Computed values

With HSE06, we obtain for CoSrK2H5 (I4mm) a calculated Eg (direct) of 0.78 eV.
Calculations on Co2B (dicobalt boride) (I4/mcm) with LDA yield a formation energy from the elements of -0.3 eV per atom.
With r2SCAN, we obtain for SmPaN2 (R-3m) an average volume per atom of 16 Å³ per atom.
Calculations on InBi2Se4I (R3m) with r2SCAN+rVV10, averaged at 300 K yield a mean hole effective mass mh* of 1.94 m0.
With r2SCAN+rVV10, we obtain for Th3Zr2BBi3 (P6_3/mcm) an average volume per atom of 25 Å³ per atom.
With r2SCAN, we obtain for Sn2(PO4)Cl (tin(II) chloride phosphate) (Ama2) a formation energy from the elements of -1.8 eV per atom.
With PBEsol, we obtain for Zn6Lu3K2Ge4 (P-3m1) an average volume per atom of 22 Å³ per atom.
Calculations on cubic lithium sulfide with vdW-DF3-opt2 yield an average volume per atom of 15 Å³ per atom. Experimentally, it has a volume of 15.62 Å³/atom (diffraction).
With G0W0@r2SCAN (with r2SCAN's spin-orbit coupling added), we obtain for Ti2CaSrO6 (Pmc2_1) a calculated smallest direct gap from G0W0 with spin-orbit coupling of 4.21 eV and a calculated G₀W₀+SOC gap difference Eg(direct) − Eg(fundamental) of 0.04 eV.
With PBEsol, we obtain for Pd2KSi2 (I4/mmm) a calculated density of 5.58 g/cm3 and a DOS at the Fermi level of 0.47 per eV per atom.
Calculations on GaHgBSe4 (I-4) with r2SCAN yield an optical dielectric constant of 8.46.
With Boltzmann equation in PET-MAD, on a structure that the potential relaxed and DFT didn't, we obtain for H-lanthanum borate (temperature: 300) a relative weight of the Wigner coherence term in κ_lat at 300 K (BTE with an ML interatomic potential) of 20 %, a four-phonon scattering fraction for heat-carrying phonons at 300 K (BTE, MLIP) of 14 % and a thermal-conductivity-weighted median phonon mean free path at 300 K from the BTE with a machine-learning interatomic potential of 6.8 nm.
With DD-r2SCANH with spin-orbit coupling, we obtain for CaZrO3 (calcium zirconate) (R3c) a DD-r2SCANH minimum direct gap minus fundamental gap of 0.10 eV.
With r2SCAN+rVV10, we obtain for AcCBr (C2/m) a magnetic moment of 0.0 μB/atom.
Calculations on RaAg2S2 (P-3m1) with r2SCAN yield a calculated density of 6.66 g/cm3, an energy above the convex hull of competing phases of 40 meV per atom and an E_coh per atom of 3.60 eV per atom.
With r2SCAN, we obtain for CdNa7BC57 (P1) a lowest plasma energy Ep over electric-field directions of 0.79 eV and an ωp,mid/ωp,max (principal values) of 0.85.
With r2SCAN+D3, averaged at 300 K, we obtain for BiI2Br (Pnma) a mean hole effective mass mh* of 1.77 m0.
Calculations on WOs2Zn (Fm-3m) with r2SCAN yield a formation energy from the elements of 0.0 eV per atom.
Calculations on AuHgAgS2 (C2/c) with r2SCAN+rVV10 yield a wavenumber of the most intense Raman band of 270 cm-1, a differential Raman cross-section per unit volume of the most intense peak above 50 cm⁻¹ of 7225.2 10⁻⁹ per cm and steradian, a differential Raman cross-section per unit volume summed over all non-LO lines above 50 cm⁻¹ of 13488.3 10⁻⁹ per cm and steradian, a Raman peak area ratio A_strongest/A_total for non-LO modes above 50 cm⁻¹ of 54 % and an ω_max(Γ) without LO-TO splitting of 366 cm-1.
With r2SCAN, we obtain for Sn5Na (P-42_1m) a phonon-limited electrical resistivity at 300 K in the lowest-resistivity direction of 26.99 micro-ohm cm.
Calculations on ZnCa2P2 (Ibam) with r2SCAN yield a magnetic moment of 0.0 μB/atom.
With optB86b-vdW, we obtain for PbLiSeBr (P4/nmm) an average volume per atom of 26 Å³ per atom.
With r2SCAN, from the optical spectrum, we obtain for PdSrSi (P2_13) a conduction-electron plasma energy of 2.56 eV.
With r2SCAN, we obtain for BiF3 (bismuth trifluoride) (Pmmn) a magnetic moment of 0.0 μB/atom.